Calculated properties

AlGa2P3 (C222, No. 21); PET-OMAD-S (machine-learned potential); atomic volume 20.2 A^3/atom
Rh3W (P6_3/mmc, No. 194), under biaxial strain of -2% in the (0001) plane; SevenNet-l3i5 (machine-learned potential); atomic volume 14.2 A^3/atom [measured: unstrained Rh3W (P63/mmc): volume 14.00 Å³/atom (diffraction)]
Si8C5Ge3 (Cm, No. 8); DFT-PBEsol; atomic volume 13.6 A^3/atom
ordered Hf0.5Ti0.5N (P-6m2, No. 187); DFT-r2SCAN; atomic volume 10.6 A^3/atom
HgBiO2 (P63/mmc), at 6 GPa; MACE-MPA-0 (machine-learned potential); atomic volume 18.5 A^3/atom
Zr2SrBaO6 (P4/mmm, No. 123); PET-OMat-S (machine-learned potential); atomic volume 14.9 A^3/atom
CaAg3 (I4/mmm); PW91 (remark: doubtful: it relaxed to a cell whose proportions differ from the given one's by over 8%); atomic volume 20.6 A^3/atom
BaSrHfTiO6 (Pmm2), -1.5% biaxial strain in the (001) plane; PET-MAD-S 1.6 (machine-learned potential); atomic volume 13.2 A^3/atom